Task: estimate the r2SCAN meta-GGA result for Pb substituting for Sn in vacancy-ordered double perovskite SnRb2Br6 (substituted fraction x = 1/4).
Answer: cell parameter a 10.78 Å, mean distance between the dopant and its 6 nearest neighbours 2.712 Å and volume change per atom 0.830 %

Task: estimate the r2SCAN meta-GGA result for Nb2TaCN2 [Immm, #71].
Answer: cell parameter a 3.134 Å, cell parameter along the b axis 4.424 Å and cell length c 9.458 Å

Q: What does DFT (PBE) give for Zr substituting for W (site 1 of 4) in MoW2N3 [P3m1, #156] (6.25% Zr doping)?
A: The cell parameter a is 2.959 Å, the cell length c is 19.00 Å, the mean distance between the dopant and its 4 nearest neighbours is 2.195 Å and the volume change per atom is 1.279 %.

Q: What does DFT (PBEsol) give for monoclinic ZrO2 [P21/c]?
A: The cell parameter a is 5.131 Å, the cell parameter along the b axis is 5.215 Å, the cell length c is 5.297 Å, the mass density is 5.857 g/cc, the mean nearest-neighbour (NN) spacing is 2.084 Å and the angle β between the conventional lattice vectors a and c is 99.58 deg.
In experiments on it, a = 5.148, b = 5.203, c = 5.316 Å (on the paper's own axes) and the density is 5.68 g/cm³ (α).

Q: What does DFT (PBEsol) give for Ag16Cd2Na9 [P-62m, #189] (dopants far apart)?
A: The cell parameter a is 8.450 Å, the cell length c is 8.444 Å and the shortest Cd–Cd distance is 4.879 Å.

Task: estimate the DFT (PBE) result for K2PtCl4 [P4/mmm].
Answer: cell parameter a 7.115 Å and cell length c 4.265 Å
Measurements on it find a = 7, c = 4.14 Å (H1_5 type).

Task: estimate the DFT (PBE) result for a (100) slab of Al3Ti (≈10-Å-thick layer).
Answer: cell parameter a 3.846 Å, cell parameter along the b axis 8.613 Å, mean nearest-neighbour (NN) spacing 2.722 Å and thickness between the outermost atoms 7.798 Å

Task: estimate the DFT (PBEsol) result for Mg3Cd2O5 [Immm].
Answer: cell parameter a 3.088 Å, cell parameter along the b axis 4.437 Å, cell length c 15.86 Å, mass density 5.772 g/cc, mean nearest-neighbour (NN) spacing 2.139 Å and minimum distance between any two atoms 2.090 Å

Q: What does DFT (PBE) give for AlGa3As4 [P3m1, #156]?
A: The cell parameter a is 4.062 Å and the cell length c is 13.37 Å.

Q: What does DFT (PBE) give for F substituting for O (next to 1 Ge and 2 Sn) in SnGeO4 [Cmmm, #65] (substituted fraction x = 1/16)?
A: The cell parameter a is 6.676 Å, the cell parameter along the b axis is 6.654 Å, the cell length c is 3.117 Å, the mean distance between the dopant and its 3 nearest neighbours is 2.173 Å and the volume change per atom is 3.428 %.

Q: What does DFT (PBE) give for Al2InScN4 [R3m, #160]?
A: The cell parameter a is 3.083 Å and the cell length c is 30.25 Å.

Q: What does DFT (PBE) give for Ga3In3P2As4 [C222, #21]?
A: The cell parameter a is 5.870 Å, the cell parameter along the b axis is 17.64 Å, the cell length c is 5.923 Å, the mass density is 4.956 g/cc, the mean nearest-neighbour (NN) spacing is 2.509 Å and the average distance from Ga to its 4 nearest neighbors is 2.485 Å.